DFT results

Q: What does GGA-PBE give for NiFe(112̄0) surface (P6̄m2, No. 187) (4.9 Å slab)?
A: The magnetic moment is 1.76 μB/atom.

Q: What does GGA-PBEsol give for HfTaSi (Ima2, No. 46)?
A: The volume is 16.9 Å³/atom.

Task: estimate the MACE-MPA-0 (machine-learned potential) result for Mg_Ge[0] in MgGeN₂ (P3m1, No. 156) (36-atom host supercell, chemical potentials taken from the elemental phases).
Answer: formation energy 0.60 eV

Q: What does PBE+D3(BJ) give for In substituting for W in NbWS3Te (P3m1) (1 in 4)?
A: The lattice constant a is 3.385 Å, the lattice constant c is 12.32 Å, the mean distance from the doped site to its 6 nearest neighbours is 2.600 Å and the change in volume per atom is 6.189 %.

Q: What does GGA-PBEsol give for K₂TaNbO₆ (I4mm, No. 107)?
A: The density is 5.845 g/cm³, the mean distance to the nearest neighbour is 2.120 Å, the lattice constant a is 5.632 Å, the lattice constant c is 8.025 Å, the mean distance from Nb to its 6 nearest neighbours is 1.996 Å and the mean distance from Ta to its 6 nearest neighbours is 1.999 Å.

Task: estimate the HSE06@PBE result for CuPt-ordered InAlP₂ (R3m, No. 160).
Answer: calculated smallest direct gap 2.174 eV
When Al0.5In0.5P (alloy, F-43m) is measured, the smallest direct gap is 2.69 eV (film, 5 K).

Q: What does GGA-PBE give for P_Ga[0] (site 1 of 2) in In₂GaAlP₄ (Cm, No. 8) (32-atom host supercell, chemical potentials taken from the elemental phases) (remark: doubtful: it includes the strain energy of another functional's geometry)?
A: The formation energy is 2.45 eV.

Task: estimate the r²SCAN result for the (001) surface of AlNO4 (P21) (7.9 Å film).
Answer: electron affinity 6.49 eV

Task: estimate the r2SCAN+D4 result for V_N[0] (site 6 of 6) in Ga₂AlN₃ (Cm, No. 8) (simulation box of 36 atoms).
Answer: net spin moment of the cell 1 μB and largest spin moment on one atom 0.069 μB

Task: estimate the GGA-PBE result for the (110) surface of Li3In (Fm-3m) (4.7 Å film) (remark: doubtful).
Answer: density of states within about 0.2 eV of the Fermi level 0.448 states/eV per atom

Task: estimate the LDA result for S substituting for C (site 1 of 3) in Ti6C5N (C2/m) (1 in 15).
Answer: density of states within about 0.4 eV of the Fermi level 0.242 states/eV per atom

Task: estimate the r²SCAN result for the (100) surface of stishovite (SiO2) (P42/mnm) (6.3 Å film).
Answer: surface energy 1.37 J/m2
Experimentally, SiO2 (amorphous) has a mean surface energy of 0.26 J/m² (296 K, total surface energy (enthalpy), heat of solution).

Q: What does GGA-PBEsol give for a nanosheet of MgBr₂?
A: The electron affinity is 2.51 eV.

Task: estimate the vdW-DF2 result for Bi_Sb in Ge₂SbGaTe₅ (P3m1, No. 156) (1/4 substitution) (remark: doubtful: it includes the strain energy of another functional's geometry).
Answer: substitution energy -0.39 eV

Task: estimate the revPBE+D3 result for Cd₅S₃Se₂(112̄0) surface (R3m, No. 160) (6.4 Å slab).
Answer: calculated smallest direct gap 1.889 eV

Task: estimate the r²SCAN result for a (001) film of CoAl6 (about 13 Å thick, with Ga for the outermost Al).
Answer: density of states within about 0.2 eV of the Fermi level 0.432 states/eV per atom

Task: estimate the WC result for In₄P₂AsSb (Pmm2, No. 25).
Answer: calculated band gap 0.00 eV

Task: estimate the rVV10 result for V_Mo[0] (site 1 of 4) in Mo₂SeTe₃ (P3m1, No. 156) (simulation box of 36 atoms) (remark: doubtful).
Answer: net spin moment of the cell 0.496 μB and largest spin moment on one atom 0.039 μB

Task: estimate the LDA result for N_O in ZrO₂ (P3̄m1, No. 164) (with 16.7% nitrogen).
Answer: calculated widest gap near the Fermi level 2.504 eV and calculated gap between filled and empty levels 0.000 eV
In experiments on undoped ZrO2 (phase not stated), the band gap is 5.8 eV (indirect).

Q: What does PET-OMat-S (machine-learned potential) give for Th₃Ge₂(101) surface (P4/mbm, No. 127) (3.6 Å slab)?
A: The surface energy is 1.43 J/m2.

Task: estimate the r2SCAN+rVV10 result for SnGeSTe(112̄0) surface (R3m, No. 160) (8.3 Å slab).
Answer: ionization potential 4.83 eV

Q: What does r²SCAN give for FeB-type LaSi (remark: doubtful: it includes the strain energy of another functional's geometry)?
A: The formation energy is -0.81 eV/atom.
Experiment gives it a formation enthalpy of -130 kJ/mol (298 K).

Q: What does r²SCAN give for TiNbGe₂Si₂(100) surface (C2, No. 5) (8.5 Å slab) (remark: doubtful: it includes the strain energy of another functional's geometry)?
A: The surface energy is 1.75 J/m2.

Task: estimate the GGA-PBEsol result for Ni₄CuAgTe₈ (F4̄3m, No. 216) (remark: doubtful).
Answer: formation energy -0.12 eV/atom